First-principles data

Within SevenNet-l3i5 (machine-learned potential), HgMgS2 (No. 115) (+2% biaxial strain in the (001) plane) is found to have a volume of 25.3 Å^3/atom.

SiGe (No. 51) (-1.5% biaxial strain in the (001) plane) was studied in LAK, where its volume equals 21.7 Å^3/atom.

AlB2-type zirconium boride was studied in PET-MAD-S 1.6 (machine-learned potential), where its volume equals 10.3 Å^3/atom. Measurements on it find a volume of 10.18 Å³/atom (diffraction).

diamond (carbon) (+2% biaxial strain in the (001) plane) was studied in DFT (PBE), where its volume equals 5.9 Å^3/atom. Experimentally, unstrained C (Fd-3m) has a volume of 5.67 Å³/atom (323 K, diffraction).

rubidium dichloroiodate (No. 166) was studied in PET-OMat-S (machine-learned potential), where its volume equals 36.4 Å^3/atom.

Within PET-OMAD-S (machine-learned potential), TlV2S2 (No. 139) is found to have a volume of 18.5 Å^3/atom.

Within DFT-LDA, rock-salt zirconium mononitride is found to have a volume of 11.6 Å^3/atom. Experimentally, it has a volume of 11.99 Å³/atom (diffraction).

Within PBEsol+D3, InAl2P2As (I-4m2) is found to have a volume of 22.8 Å^3/atom.

epsilon-trinickel nitride was studied in r2SCAN meta-GGA, where its volume equals 9.6 Å^3/atom.

Within LAK, LaRbO2 (No. 166) is found to have a volume of 20.2 Å^3/atom. Measurements on it find a volume of 19.82 Å³/atom (diffraction).

Within PET-OMAD-S (machine-learned potential), Pb3ScSe4 (No. 221) is found to have a volume of 26.4 Å^3/atom.

Within DFT (PBE), B1 lead(II) selenide (-1.5% biaxial strain in the (111) plane) is found to have a volume of 29.5 Å^3/atom. In the lab, unstrained PbSe (Fm-3m) shows a volume of 28.45 Å³/atom (120 K, diffraction).

Within r2SCAN meta-GGA, TaAlRu2 (P4/mmm) is found to have a volume of 14.5 Å^3/atom.

Within PET-OMAD-S (machine-learned potential), wurtzite boron monoarsenide is found to have a volume of 13.7 Å^3/atom. In experiments on BAs (F-43m), the volume is 13.63 Å³/atom (diffraction).

Within PET-MAD-S 1.6 (machine-learned potential), D022 titanium trialuminide (No. 139) is found to have a volume of 15.6 Å^3/atom.

Within DFT (PBE), cubic lithium sulphide is found to have a volume of 15.5 Å^3/atom. Experimentally, it has a volume of 15.62 Å³/atom (diffraction).

ScTiRu2 (P4/mmm) was studied in DFT (PBE), where its volume equals 15.5 Å^3/atom.

Within r2SCAN meta-GGA, AuHf2 (No. 139) is found to have a volume of 20.3 Å^3/atom. In experiments on it, the volume is 20.19 Å³/atom (diffraction).

WAlCO (No. 156) was studied in r2SCAN meta-GGA, where its volume equals 11.6 Å^3/atom.

beta-LiAl (Fd-3m) (-1.5% uniaxial strain along [111]) was studied in PW91, where its volume equals 15.9 Å^3/atom.

Within DFT (PBEsol), C54 titanium disilicide (No. 70) is found to have a volume of 13.8 Å^3/atom. In the lab, TiSi2 (Fddd) shows a volume of 14.14 Å³/atom (diffraction).

Within DFT (PBE), RuO2 (P42/mnm) (+1% uniaxial strain along [110]) is found to have a volume of 10.7 Å^3/atom. Experiment gives unstrained RuO2 (P42/mnm) a volume of 10.46 Å³/atom (diffraction).

Within r2SCAN meta-GGA, δ-Ni2Al3 (+3% uniaxial strain along [0001]) is found to have a volume of 13.8 Å^3/atom.

Within EAM (force field), theta-Al2Cu (I4/mcm) is found to have a volume of 15.8 Å^3/atom. When Al2Cu (I4/mcm) is measured, the volume is 14.96 Å³/atom (diffraction).

Within r2SCAN meta-GGA, indium metal (No. 139) (+1% uniaxial strain along [100]) is found to have a volume of 26.3 Å^3/atom. Experiment gives unstrained In (I4/mmm) a volume of 26.14 Å³/atom (diffraction).

Within r2SCAN meta-GGA, calcium disilicide (No. 139) is found to have a volume of 24.0 Å^3/atom. Measurements on CaSi2 (P-3m1) find a volume of 22.25 Å³/atom (diffraction).

Within DFT (PBE), In2GaP3 (I-4m2) is found to have a volume of 24.5 Å^3/atom.

Hg4Se3S (P-43m) was studied in Stillinger-Weber (force field), where its volume equals 27.4 Å^3/atom.

Within optB88-vdW, fluorite CdF2 (Fm-3m) is found to have a volume of 13.6 Å^3/atom. Experiment gives it a volume of 13.03 Å³/atom (diffraction).

Within DFT (PBEsol), MnP-type platinum monosilicide is found to have a volume of 14.8 Å^3/atom. Measurements on it find a volume of 14.79 Å³/atom (diffraction).

Within DFT (PBEsol), InAlO3 (R3m) (-1.5% biaxial strain in the (0001) plane) is found to have a volume of 10.7 Å^3/atom.

Within r2SCAN meta-GGA, AlB2N2P (I-4m2) is found to have a volume of 9.4 Å^3/atom.